Calculated properties

With MACE-MPA-0 (machine-learned potential), we obtain for monoclinic GeHf2N4 (space group Pm, no. 6) (remark: without LO-TO splitting) a highest-frequency Γ mode without LO–TO splitting of 700 cm⁻¹.
With DFT (r2SCAN), we obtain for tetragonal TiTaRu2 (space group P4/mmm, no. 123) (at the lattice parameters of TiWRu2) (remark: without LO-TO splitting) a highest-frequency Γ mode without LO–TO splitting of 300 cm⁻¹.
Calculations on cubic Ba7CaPb8O24 (space group Pm-3m, no. 221) with SevenNet-l3i5+D3(BJ) (machine-learned potential) (remark: without LO-TO splitting) yield a highest-frequency Γ mode without LO–TO splitting of 603 cm⁻¹.
With Stillinger-Weber (force field), we obtain for cubic mercury(II) telluride (space group F-43m, no. 216) (at p = 4 GPa) (remark: without LO-TO splitting) a highest-frequency Γ mode without LO–TO splitting of 185 cm⁻¹. In the lab, HgTe (zinc blende, F-43m) shows a highest zone-centre phonon of 116 cm⁻¹ (film, 1.5 K, resonant Raman scattering).
Calculations on ZrO2 (space group P42/nmc) with DFT-PBEsol (remark: without LO-TO splitting) yield a highest-frequency Γ mode without LO–TO splitting of 641 cm⁻¹. In the lab, it shows a highest zone-centre phonon of 648 cm⁻¹ (tetragonal, powder, Raman spectroscopy).
Calculations on trigonal ordered Cd0.5Hg0.5Te (space group P3m1, no. 156) (+1% axial strain in the [11-20] direction) with DFT-PBEsol (remark: without LO-TO splitting) yield a highest-frequency Γ mode without LO–TO splitting of 142 cm⁻¹.
With SevenNet-l3i5 (machine-learned potential), we obtain for trigonal NiZnSn2 (space group P-3m1, no. 164) (remark: without LO-TO splitting) a highest-frequency Γ mode without LO–TO splitting of 211 cm⁻¹.
Calculations on orthorhombic calcium dichloride (space group Pnnm, no. 58) with DFT-PBEsol (remark: without LO-TO splitting) yield a highest-frequency Γ mode without LO–TO splitting of 246 cm⁻¹.